DFT results

CdPbTe2 (space group R3m), two-dimensional crystal, 3L
functional: LDA
remark: doubtful
electron affinity (EA): 4.4 eV

BiFSrTe2, two-dimensional crystal
functional: LDA
remark: doubtful: the k-mesh, or the interpolation on it, may be too coarse
electron affinity (EA): 4.6 eV

wurtzite AgBr (space group P63mc), (11-20) surface, 8.7 Å film
functional: r2SCAN
electron affinity (EA): 4.2 eV
experimental value: AgBr (Fm-3m): electron affinity = 3.5 eV (p-type)

(010) ordered Hf0.5Zr0.5O2 surface (space group Cmmm), thickness t = 10.4 Å
functional: PBEsol
electron affinity (EA): 4.0 eV

YAlO3 (space group R-3c), (11-20) surface, 5.3 Å film
functional: PBEsol
electron affinity (EA): 2.3 eV

(100) AlAs2Ga2P surface (space group I-4m2), thickness t = 7.9 Å
functional: HSE06@PBE
electron affinity (EA): 3.8 eV

(001) AlN3Sc2 surface (space group Immm), thickness t = 18.3 Å
functional: PBE
electron affinity (EA): 2.7 eV

rock-salt BaO (space group Fm-3m), (110) surface, 5.9 Å film
functional: AM05
electron affinity (EA): 0.7 eV
experimental value: BaO (Fm-3m): electron affinity = 1 eV

(010) orthorhombic cesium lead bromide surface, thickness t = 9.1 Å
functional: HSE06
electron affinity (EA): 2.4 eV

(111) cuprite-type silver oxide surface, thickness t = 5.4 Å
functional: PBEsol
electron affinity (EA): 4.7 eV

ordered InSe0.75S0.25 (space group Pmn2_1), two-dimensional crystal, 2L
functional: PBE+D3(BJ)
remark: doubtful
electron affinity (EA): 4.7 eV

(010) ordered Sn0.5Ge0.5O2 surface (space group P2_12_12), thickness t = 10.2 Å
functional: HSE06@PBE
electron affinity (EA): 5.9 eV

ZrNCl (space group R-3m), sheet, 2 layers
functional: LDA
electron affinity (EA): 5.1 eV

InGaSe3 (space group R3c), (11-20) surface, 10.2 Å film
functional: r2SCAN
electron affinity (EA): 5.3 eV

(11-20) ordered Mg0.75Zn0.25O surface (space group R-3m), thickness t = 7.6 Å
functional: PBEsol
electron affinity (EA): 3.4 eV

(11-20) 9R-zinc sulfide surface (space group R3m), thickness t = 5.6 Å
functional: PBE
electron affinity (EA): 3.3 eV
experimental value: ZnS (phase not stated): electron affinity = 3.9 eV (300 K)

tetragonal silver iodide (space group P4/nmm), two-dimensional crystal, 1 layer thick
functional: HSE06
electron affinity (EA): 3.2 eV

InSe (space group R3m), sheet, 1 layer
functional: HSE06+D3(BJ)
electron affinity (EA): 4.0 eV
experimental value: InSe (layered, R3m): electron affinity = 4.45 eV (few layers)

(110) zincblende cadmium sulfide surface (space group F-43m), thickness t = 6.2 Å
functional: r2SCAN
electron affinity (EA): 3.9 eV
experimental value: CdS (P63mc): electron affinity = 4.5 eV (approximate value)

SnSb2Te4 (space group R-3m), sheet, 1 layer
functional: r2SCAN+rVV10
electron affinity (EA): 4.2 eV

(10-10) Cd3SSe2 surface (space group P-3m1), thickness t = 3.4 Å
functional: optB88-vdW
electron affinity (EA): 4.7 eV

(110) orthorhombic silver indium sulfide surface, thickness t = 10.6 Å
functional: r2SCAN
electron affinity (EA): 4.9 eV

(11-20) BiGa2P surface (space group R3m), thickness t = 4.2 Å
functional: AM05
electron affinity (EA): 3.4 eV

cooperite (platinum(II) sulfide), (101) facet, thickness t = 12.1 Å
functional: r2SCAN
electron affinity (EA): 4.9 eV

(100) InO3Sc surface (space group C2/m), thickness t = 11.6 Å
functional: vdW-DF-C09
electron affinity (EA): 4.2 eV

(11-20) CSeY2 surface (space group R-3m), thickness t = 7.4 Å
functional: PBEsol
electron affinity (EA): 2.6 eV

(001) CdNa4S4Zn surface (space group I222), thickness t = 21.8 Å
functional: LDA
electron affinity (EA): 3.1 eV

(11-20) BaFNSr surface (space group R3m), thickness t = 3.8 Å
functional: HSE06@PBE
electron affinity (EA): 1.3 eV

ZnCl2 (space group P42/nmc), sheet, 1 layer
functional: r2SCAN+D3(BJ)
electron affinity (EA): 3.1 eV

barium hydride chloride (BaHCl), slab cut parallel to the (100) plane, ~9 Å thick, outermost Ba replaced by Pb
functional: HSE06@PBE
electron affinity (EA): 2.5 eV

wurtzite InN (space group P63mc), (10-10) surface, 9.2 Å film
functional: PBE+D3
electron affinity (EA): 4.7 eV
experimental value: InN (P63mc): electron affinity = 5.8 eV

(110) 3C-silicon carbide surface, H-terminated 10.8 Å slab
functional: PBE
electron affinity (EA): 3.2 eV